Computed values

DFT-PBEsol gives the (001) surface of Ni3Sn4 (C2/m) (10.0 Å film) a vacuum work function of 4.37 eV.

MS2 gives the (10$\bar{1}$0) HfSi surface (P6$_{3}$/mmc) (15.9 Å film) (remark: doubtful: it includes the strain energy of another functional's geometry) an E$_{surf}$ of 1.46 J/m2.

PBE+D3(BJ) gives a freestanding sheet of ordered Zr$_{0.75}$Ti$_{0.25}$Se$_{2}$ (Pmm2) (1 layer) an E$_{form}$ of -1.05 eV/atom.

optB88-vdW predicts that a freestanding sheet of WReSe$_{4}$ (Cm) (1 layer) has a vacuum work function of 4.46 eV.

DFT-PBEsol gives the (11$\bar{2}$0) RuNiSi$_{4}$ surface (R$\bar{3}$m) (7.7 Å film) a calculated E$_{g}$ of 0.00 eV.

DFT-PBE gives SrPbZrTiO$_{6}$ (Pmm2) an E$_{form}$ of -2.77 eV/atom.

DFT-PBEsol gives GaAl$_{2}$As$_{3}$ (Immm) a volume of 18.4 Å³/atom.

DFT-PBE gives AlInGaAs$_{3}$ (Cc) a harmonic mean of the directional hole effective masses of 0.067 m₀ and an enthalpy of mixing ΔH$_{mix}$ from the Imm2 end members In$_{2}$GaAs$_{3}$ and Al$_{2}$GaAs$_{3}$ of 3.829 meV per atom.

DFT-PBE predicts that the neutral H interstitial (H$_{i}$) in ε-FeSi (P2$_{1}$3) (32-atom cell) has a net μ$_{spin}$ per cell of 0.993 μ_B and a max. atomic spin moment m$_{s}$ of 0.189 μ_B.

DFT-PBE gives LaPt$_{5}$ (P6/mmm) a density of electronic states g(E) within roughly 0.4 eV on either side of the Fermi level of 0.691 states/eV per atom.

DFT-PBEsol predicts that a neutral P-on-Co antisite in CoP3 (Im-3) (32-atom cell, Co-rich) has a formation energy E$_{f}$ of 4.43 eV.

PW91 predicts that rutile-type VF$_{2}$ has a net magnetic moment μ of 1.00 μB per atom.

rVV10 gives a freestanding sheet of ordered MoTe$_{1.5}$S$_{0.5}$ (Cm) (1 layer) (remark: doubtful) an electron affinity (EA) of 3.83 eV.

PET-OMAD-S+D3(BJ) (machine-learned potential) predicts that the (100) ScNbO$_{4}$ surface (Pmn2$_{1}$) (6.8 Å film) has an E$_{surf}$ of 1.43 J/m2.

PBE+D3(BJ) gives Hf$_{2}$ZrS$_{4}$Te$_{2}$ (C2/m) an elastic Debye temperature θ$_{D}$ of 215.4 K.

DFT-PBEsol gives a substitutional P impurity at the O site (P$_{O}$) (1-fold site) in ordered Zn$_{2}$Sn$_{0.5}$Si$_{0.5}$O$_{4}$ (F$\bar{4}$3m) (1 in 32) a substitutional energy of 5.34 eV.

DFT (LDA) predicts that defect chalcopyrite CdGa2Te4 (I-4) has a largest normal-mode wavenumber at the simulation cell's Brillouin-zone center of 220.8 cm-1.

RPBE gives BaSrHfZrO6 (F-43m) a volume of 15.0 Å³/atom.

WC predicts that the (100) ordered Mg$_{0.8}$Zn$_{0.2}$O surface (C2/m) (17.2 Å film) (remark: doubtful: it includes the strain energy of another functional's geometry) has an E$_{surf}$ of 3.44 J/m2.

DFT-PBE predicts that neutral antisite In on the Sc sublattice (In$_{Sc}$) in ordered Sc$_{0.5}$In$_{0.5}$N (R$\bar{3}$m) (under +1.6% of biaxial strain in the (0001) plane ({111} on the underlying cubic axes), 28-atom cell, from the pure elements) (remark: doubtful: it includes the strain energy of another functional's geometry) has a formation energy E$_{f}$ of 4.58 eV.

SevenNet-0 (machine-learned potential) gives Zn$_{2}$HfSnO$_{6}$ (R3) an E$_{form}$ of -2.11 eV/atom.

PET-MAD-S 1.6 (machine-learned potential) predicts that HfNbN2 (C2/m) has an E$_{form}$ of -1.65 eV/atom.

As measured, bulk Sb2SeTe2 (alloy, R-3m) has a band gap of 0.42 eV (98 K, FTIR). HSEsol predicts that a freestanding sheet of Sb$_{2}$SeTe$_{2}$ (R$\bar{3}$m) (2 layers) has a calculated E$_{g}$ of 0.62 eV.

PET-OMat-S (machine-learned potential) gives Si$_{3}$Ge$_{2}$Sn (Cm) a G$_{Hill}$ of 43.13 GPa and a modulus of elasticity (Hill average) of 105.9 GPa.

DFT-PBE predicts that the (10$\bar{1}$0) FeBC surface (P6$_{3}$mc) (7.1 Å film) has a vacuum work function of 4.17 eV.

DFT (LDA) predicts that a sheet of Ge2SeS has a calculated E$_{g}$ of 0.97 eV.

PET-OMAD-S+D3(BJ) (machine-learned potential) predicts that neutral antisite P on the As sublattice (P$_{As}$) (site 1 of 2) in ordered In$_{0.6}$Ga$_{0.4}$P$_{0.6}$As$_{0.4}$ (Cm) (30-atom cell, from the pure elements) has a formation energy E$_{f}$ of -0.13 eV.

optB88-vdW gives a neutral La vacancy in Li2LaAl (Fm-3m) (32-atom cell, from the pure elements) (remark: doubtful: it includes the strain energy of another functional's geometry) a formation energy E$_{f}$ of 0.96 eV.

DFT-PBEsol gives MnSnO$_{3}$ (R32) (remark: not the ground state) an E$_{form}$ of -1.55 eV/atom.

SevenNet-l3i5 (machine-learned potential) gives Au$_{5}$InSn$_{6}$ (C2/m) an E$_{form}$ of -0.15 eV/atom.

DFT-PBE gives a freestanding sheet of HfTaS2Te2 (P2/m, monoclinic) (1L) a vacuum work function of 4.64 eV.

When bulk InGaO3 (β-Ga2O3 type, C2/m) is measured, the band gap is 3.3 eV (approximate). HSE06@PBE gives the (100) monoclinic InGaO$_{3}$ surface (C2/m) (6.5 Å film) (remark: doubtful: differences from other cells or methods may come from unequal k-meshes, smearings or other settings) a calculated lowest direct band-gap energy E$_{dir}$ of 3.392 eV.